Task: estimate the HISS result for Na2BaSrSb2 (P-4m2) (remark: without LO-TO splitting).
Answer: highest optical phonon frequency at Γ 164 cm^-1

Task: estimate the DFT (PBEsol) result for IrO2 (P42/mnm) (+2.25% shear strain between [100] and [001]) (remark: without LO-TO splitting).
Answer: highest optical phonon frequency at Γ 751 cm^-1
As measured, unstrained IrO2 (rutile, P42/mnm) has a highest zone-centre phonon of 752 cm⁻¹ (Raman scattering).

Task: estimate the HSE12s result for ZnBeHgTe$_{3}$ (P3m1).
Answer: average volume per atom 28.8 Å³/atom

Q: What does DFT (PBEsol) give for LiBeAs (P63/mmc)?
A: The electronic density of states near the Fermi level (within about 0.2 eV) is 0.115 states/eV per atom.

Q: What does PET-OMAD-S (machine-learned potential) give for Cu$_{2}$AgTi (Fm$\bar{3}$m)?
A: The ΔH$_{f}$ is -0.03 eV per atom.

Task: estimate the DFT (r2SCAN) result for RbAuS (P-6m2).
Answer: average volume per atom 26.8 Å³/atom
In the lab, RbAuS (Cmcm) shows a volume of 29.63 Å³/atom (diffraction).

Task: estimate the DFT (r2SCAN) result for Hg$_{6}$ZnTe$_{7}$ (R3m).
Answer: ΔH$_{f}$ -0.24 eV per atom

Task: estimate the DFT (r2SCAN) result for ordered Sc$_{0.75}$In$_{0.25}$N (Cmmm).
Answer: a-axis length 6.404 Å, unit-cell parameter b 9.132 Å, unit cell dimension c 3.223 Å, mass per unit volume 5.386 g/cm³, nearest-neighbor distance averaged over all atoms 2.251 Å and d$_{min}$(N–first shell) 2.227 Å

Task: estimate the BEEF-vdW result for ordered NaMgSb$_{0.5}$As$_{0.5}$ (P4/nmm) (2:2 superlattice).
Answer: average volume per atom 25.7 Å³/atom

Q: What does HSEsol give for InHgCuS$_{3}$ (P1)?
A: The computed band gap E$_{g}$ is 0.61 eV.

Task: estimate the DFT (PBEsol) result for ScSeF (Cmcm).
Answer: speed of sound (shear waves, polycrystal) 2.734 km/s and elastic Debye temperature θ$_{D}$ 347.3 K

Q: What does vdW-DF give for In$_{2}$RuLi (Fm$\bar{3}$m)?
A: The average volume per atom is 18.4 Å³/atom.
As measured, it has a volume of 16.69 Å³/atom (diffraction).

Task: estimate the PET-OMat-S (machine-learned potential) result for ordered Mg$_{0.25}$Zn$_{0.75}$ZrRh (I4mm) (uniaxial strain ∥ [001]: -1.6%).
Answer: average volume per atom 17.0 Å³/atom

Task: estimate the HISS result for Mo$_{2}$Ta (P4/nmm).
Answer: computed band gap E$_{g}$ 0.00 eV

Q: What does DFT (r2SCAN) give for La$_{3}$SbBiAs (C2/c) (at a pressure of 2 GPa)?
A: The electronic density of states near the Fermi level (within about 0.4 eV) is 0.130 states/eV per atom.

Task: estimate the hybrid DFT (HSE06) result for B3 beryllium telluride.
Answer: computed lowest direct bandgap 4.487 eV
In the lab, it shows a smallest direct gap of 4.1 eV (zinc blende, 300 K, optical reflection).

Q: What does HISS give for ordered PbSnSe$_{1.5}$Te$_{0.5}$ (Cm) (remark: doubtful)?
A: The hole conductivity effective mass (directional harmonic mean) is 0.594 m_e.

Q: What does r2SCAN+D3(BJ)-ATM give for LiNbO3-type zinc metagermanate (R3c)?
A: The ε(0) is 17.7.

Q: What does r2SCAN+rVV10 give for ordered PtS$_{1.25}$Te$_{0.75}$ (P3m1) (remark: without LO-TO splitting)?
A: The highest optical phonon frequency at Γ is 327 cm^-1.

Q: What does DFT (PBEsol) give for NiAs-type platinum monobismuthide?
A: The mass per unit volume is 14.87 g/cm³, the nearest-neighbor distance averaged over all atoms is 2.852 Å and the mean separation ⟨d⟩ between platinum and its 6 closest neighbors is 2.852 Å.

Task: estimate the hybrid DFT (HSE06) result for Cd2Sn3O8 (C2/m) (at 6 GPa).
Answer: computed band gap E$_{g}$ 3.19 eV

Task: estimate the r2SCAN+rVV10 result for Ti$_{6}$SeO$_{5}$ (P$\bar{6}$2m) ((10$\bar{1}$0) plane strained biaxially by -2%).
Answer: average volume per atom 10.5 Å³/atom

Q: What does HSE12 give for Sc$_{2}$GeSe (R$\bar{3}$m)?
A: The average volume per atom is 20.9 Å³/atom.

Task: estimate the DFT (PBEsol) result for AgLaPt (P4/nmm).
Answer: average volume per atom 21.9 Å³/atom